C2H2N8O3Pb (C2/c): theory against experiment

Volume. Experiment gives 10.68 Å³/atom (293 K, diffraction). Calculations give 10.44 Å³/atom with r2SCAN+rVV10.